Computed values

1. In2Ga2SSe3 (R3m): rVV10 (remark: doubtful: the gap is so narrow that the bands may be crossed or inverted) computed direct gap E_g,dir 0.141 eV
2. hexagonal Cd6SeS5 (No. 189): mBJ computed direct gap E_g,dir 1.899 eV
3. rhombohedral GaAlN2 (No. 166), [11-20] axis strained uniaxially by +0.8%: r2SCAN computed direct gap E_g,dir 3.432 eV
4. rhombohedral Rb3ScBr6 (No. 148): HSE06 computed direct gap E_g,dir 4.949 eV
5. tetragonal Cu2HgO4 (No. 141): r²SCAN+D4 computed direct gap E_g,dir 1.105 eV
6. hexagonal molybdenum(VI) sulfide (No. 173): HSE06 computed direct gap E_g,dir 1.133 eV
7. trigonal RbSrTlCl6 (No. 149): HISS computed direct gap E_g,dir 4.337 eV
8. rhombohedral dibismuth tritelluride, external pressure of 6 GPa: M06-2X computed direct gap E_g,dir 2.775 eV [measured: Bi2Te3 (R-3m) at ambient pressure: smallest direct gap 0.18 eV]
9. orthorhombic indium(II) selenide (No. 58): evGW0@PBEsol computed direct gap E_g,dir 2.069 eV [measured: InSe (layered): smallest direct gap 1.42 eV (optical)]
10. Cs2CdZnF6 (Fm-3m): HLE17 computed direct gap E_g,dir 5.484 eV
11. monoclinic C2Cl4S2 (No. 14): GW (G0W0@HSE06) computed direct gap E_g,dir 5.924 eV
12. tetragonal Ba2LaAgF8 (No. 139): RS-DDH computed direct gap E_g,dir 7.897 eV
13. rhombohedral LuAlCO (No. 166): LDA computed direct gap E_g,dir 1.302 eV
14. tetragonal LaLuV2O8 (No. 119), -0.5% biaxial strain parallel to (001): HSE06 computed direct gap E_g,dir 4.634 eV, energy difference ΔE with respect to the unstrained lattice 0.479 meV/atom, average in-plane normal stress (+ tensile, − compressive) -1.110 GPa
15. Na2LaBiTe4 (P2/m): HISS computed direct gap E_g,dir 2.270 eV
16. trigonal cesium hexafluorotitanate(IV) (No. 164), with the lattice vectors of Cs2HfF6: HSE06 computed direct gap E_g,dir 7.284 eV
17. Zn5SSe4 (I-4): HSE06 computed direct gap E_g,dir 2.593 eV [measured: ZnS0.2Se0.8 (P63mc): band gap 2.84 eV (nanostructure, UV-vis absorption edge)]
18. tetragonal CsCdP (No. 129): PBEsol+D3(BJ) computed direct gap E_g,dir 0.365 eV
19. enargite-type copper(I) tetrathiophosphate, -1.6% biaxial strain parallel to (001): PBEsol+D3(BJ) computed direct gap E_g,dir 1.262 eV
20. rhombohedral Ga2Al3P2Sb3 (No. 160): HSE06 computed direct gap E_g,dir 0.987 eV, reciprocal of the direction-averaged inverse hole effective mass 0.181 m0
21. orthorhombic InGa3N4 (No. 38), under biaxial strain of +2% in the (001) plane, other dimensions fixed: HSE06 computed direct gap E_g,dir 1.762 eV [measured: InGa3N4 (alloy, P63mc): band gap 2.55 eV (film, 105 nm, 295 K, optical transmission)]
22. tetragonal AgMn2InTe4 (No. 121), -0.75% biaxial strain parallel to (001): LDA computed direct gap E_g,dir 1.095 eV
23. Na2Li2HfO4 (C2/m): RS-DDH+SOC computed direct gap E_g,dir 6.250 eV
24. tetragonal ScAl4Sb5 (No. 82): HSE06 computed direct gap E_g,dir 2.094 eV
25. trigonal InGeSbS (No. 156): CAM-B3LYP computed direct gap E_g,dir 3.118 eV
26. cubic TiFeTe (No. 216): LDA computed direct gap E_g,dir 1.504 eV
27. monoclinic Ba2YAg5S6 (No. 12): r²SCAN0 computed direct gap E_g,dir 3.196 eV
28. trigonal RaInO6I (No. 149), with the lattice vectors of RaAlO6I: PBEsol computed direct gap E_g,dir 2.761 eV
29. tetragonal PbMgSSe (No. 115), with the lattice vectors of CdMgSSe: evGW0@r²SCAN computed direct gap E_g,dir 0.884 eV
30. Zn4SSe3 (Cm), -0.5% biaxial strain in the (001) plane: PBEsol computed direct gap E_g,dir 1.359 eV
31. 2H-tungsten(IV) selenide: HSE06+D3(BJ) computed direct gap E_g,dir 1.940 eV [measured: smallest direct gap 1.73 eV (2H)]
32. tetragonal Mg2AgGaS4 (No. 121): PBE0 computed direct gap E_g,dir 4.024 eV